First-principles data

compound  space group  method  remark  volume [Å³/atom]  experimental value
SrAl5Ga  P4mm  MACE-MPA-0 (machine-learned potential)  -  21.5  -
δ′-niobium nitride  P6₃/mmc, No. 194  r2SCAN+D3(BJ)+SOC  -  10.5  volume 10.55 Å³/atom (diffraction)
In₂ZrHf₃Mg₂  Fmmm, No. 69  DFT-HSE06  -  21.5  -
Al₂Ga₃N₂P₃  I4̄m2, No. 119  PET-OMAD-S (machine-learned potential)  -  16.0  -
Pt₂ScSi  Cmcm, No. 63  PET-OMat-S (machine-learned potential)  -  16.2  -
TiPtSe4  C2/m  rVV10  -  22.4  -
orthorhombic cobalt diselenide  -  BEEF-vdW  -  17.7  CoSe2 (Pa-3): volume 16.76 Å³/atom (diffraction)
CoMn₅  Cmmm, No. 65  DFT-PBEsol  doubtful  10.6  -
Sn₂Ti₂TaSe₁₀  C2/m, No. 12  r2SCAN+D3(BJ)-ATM  -  24.3  -
Cd₂SrBaCs₄As₄  I4̄2m, No. 121  PET-OMAD-S+D3(BJ) (machine-learned potential)  -  33.0  -
Al2InGa3As2Sb4  C2  DFT-HSE06  -  22.4  -
ZnCdSSe  Pmn2₁, No. 31  PET-OMat-S (machine-learned potential)  -  24.8  -
Sr2CaAg6  P6/mmm  PET-OMAD-S (machine-learned potential)  -  24.5  -
FeRh2Co  I-4m2  MACE-MPA-0 (machine-learned potential)  -  13.1  -
Au₂Ag₂K₄SeS₃  Imm2, No. 44  DFT-HSE06  -  26.2  -
Lu₂Ba₃O₆  I4/mmm, No. 139  r2SCAN+rVV10  -  17.8  -